First-principles data

| Compound | Space group | Method | Remark | Result | observed |
|---|---|---|---|---|---|
| Nd3As2Se | Immm | linear response in r²SCAN | - | electron-phonon coupling constant λ 0.24 | - |
| LT-TiPtGe | - | r²SCAN | - | atomic volume 17.5 A^3/atom | - |
| (0001)-oriented Gd$_2$Ru$_3$Al surface | P6$_3$/mmc | r²SCAN | - | vacuum work function 2.88 eV | - |
| CaV5O7 | P21 | r²SCAN+U | - | E$_{form}$ -2.48 eV/atom | - |
| Mn$_3$As | Cmcm | r²SCAN | - | ratio of the two largest principal plasma energies (smaller/larger) 0.97; flat-surface absorptance averaged over the solar spectrum 51 %; visible light transmittance of a film 10 nm thick 27 %; plasmonic figure of merit −ε′/ε″ at 250 nm 0.08; optical reflectivity at a wavelength of 250 nm 43 %; reflectance difference between polarizations at 250 nm 5 points | - |
| Ag$_2$InGaSe$_4$ | I$\bar{4}$2m | HSE | - | calculated E$_{gap}$ 0.81 eV | AgGa0.5In0.5Se2 (alloy, I-42d): band gap 1.4 eV (optical transmission edge) |
| Mg$_2$HgCdTe$_4$ | I$\bar{4}$2m | r²SCAN+rVV10 | - | atomic volume 34.2 A^3/atom | - |
| NaInGeSe4 | I-4 | G₀W₀@r²SCAN, before the exciton | - | calculated fundamental gap from G0W0 without electron–hole interaction 3.11 eV | - |
| spinel zinc indate | - | r²SCAN | - | rigidity modulus 64 GPa; E 170 GPa | - |
| SiSe | P21/c | HSE | - | calculated smallest direct gap 1.00 eV | - |
| Sm$_2$H$_4$Se | R$\bar{3}$m | G₀W₀@r²SCAN | 4f levels left out | calculated G0W0 direct quasiparticle gap 2.84 eV | - |
| ZrSiO4 | I41/amd | r²SCANh | - | calculated E$_{gap}$ 6.22 eV | band gap 6.5 eV (body-centred tetragonal, approximate) |